Calculated properties

1. Pd2Sr2Ba (space group #36): r²SCAN DOS near EF (about ±0.2 eV) 0.455 states/eV per atom
2. VZnO3 (space group #62), (100) facet, slab thickness = 7.7 Å: r2SCAN+D3(BJ) total magnetic moment per atom 0.20 μB/atom
3. ZnTaTiC, film, in (11-20) orientation,, thickness t ≈ 9 Å (ordered-cell indices), Hf substitution at the outermost Ti sites: HSE06 work function Φ 3.04 eV
4. Ag3Cu7 (space group P4mm): MACE-MPA-0 (machine-learned potential) (remark: without LO-TO splitting) ω_max(Γ) 224 cm-1
5. InSmBa3S6 (space group #167): HSE06 largest on-site spin moment 4.963 μ_B
6. Sc2CoGa (space group Fm-3m): HSEsol (remark: not the ground state) DOS near EF (about ±0.4 eV) 0.360 states/eV per atom, spin polarisation of the electronic states near the Fermi level 1.09 %, largest on-site spin moment 1.885 μ_B
7. Sn3TaS8 (space group #12): rVV10 DOS near EF (about ±0.4 eV) 0.210 states/eV per atom
8. Na2B2Se7 (space group #2), neutral B vacancy, supercell size: 44 atoms, reference: pure elements: LDA (remark: doubtful: it includes the strain energy of another functional's geometry) defect formation enthalpy ΔHf 1.93 eV
9. Pb3S2Se (space group Immm), (100) surface, 8.4 Å film: r²SCAN IP 4.75 eV
10. HP2-SiS2, Te-on-Si substitution (site 2 of 3), 1/12 substitution: AM05 (remark: doubtful: it includes the strain energy of another functional's geometry) substitution energy E_sub 2.81 eV
11. GaBaLiP2 (space group #12), (110) facet, slab thickness = 7.6 Å: vdW-DF-C09 (remark: doubtful: it includes the strain energy of another functional's geometry) surface energy per unit area 1.17 J/m2
12. Nb2ZrHfN4 (space group #187), neutral Hf vacancy, 32-site supercell: r²SCAN DOS near EF (about ±0.4 eV) 0.300 states/eV per atom
13. CdZn7SeTe7 (space group Pm), neutral Zn interstitial, 32-atom cell: SG4 calculated largest gap near EF 0.244 eV, calculated energy of the lowest unoccupied state relative to the highest occupied state 0.244 eV
14. Ag3Br2Cl3 (space group #8): TM (remark: doubtful: it includes the strain energy of another functional's geometry) ΔH_mix relative to Ag3Cl5 (C2/m) and Ag3Br5 (C2/m) -1.304 meV atom⁻¹
15. ZrSnCl6 (space group #148), Ge-on-Sn substitution, 1/4 substitution: HSE06 (remark: doubtful: the cells may differ in a second way, such as a distortion that only some of them made, so their differences needn't come from the stated change) calculated largest gap near EF 3.693 eV, calculated energy of the lowest unoccupied state relative to the highest occupied state 3.693 eV
16. PbGe2Br6 (space group #166), neutral Ge-on-Pb antisite, supercell size: 36 atoms, reference: pure elements: rVV10 defect formation enthalpy ΔHf 0.78 eV
17. paramelaconite (Cu4O3): LDA+U DOS near EF (about ±0.4 eV) 0.053 states/eV per atom, spin polarisation of the electronic states near the Fermi level -17.07 %, largest on-site spin moment 0.635 μ_B; vs experimental value: ordered moment 0.46 μB (for Cu, on Cu²⁺, the only magnetic site, by neutron diffraction, on a natural single crystal)
18. SnPb3S3Se (space group #160), (11-20) facet, slab thickness = 6.3 Å: PET-OMAD-S (machine-learned potential) (remark: doubtful: the cell's symmetry or starting geometry may have kept it from a lower structure) surface energy per unit area 0.54 J/m2
19. Y2Pt3CuGa4 (space group C222): r²SCAN DOS near EF (about ±0.4 eV) 0.496 states/eV per atom
20. HgEu (space group #221), (110) facet, slab thickness = 8.1 Å: HSE06 spin polarisation of the electronic states near the Fermi level -1.92 %, largest on-site spin moment 7.049 μ_B
21. Ti2CaO4 (space group #63), Cd-on-Ti substitution, 1/12 substitution: PBEsol substitution energy E_sub 4.32 eV
22. WMoCo10Si8 (space group #139): r²SCAN total magnetic moment per atom 0.42 μB/atom
23. ZrSnS4 (space group C2/m), sheet, 1 layer: r2SCAN+rVV10 calculated Eg (direct) 1.851 eV
24. Sr2BaO3 (space group #71), (100) facet, slab thickness = 7.4 Å: r²SCAN IP 3.06 eV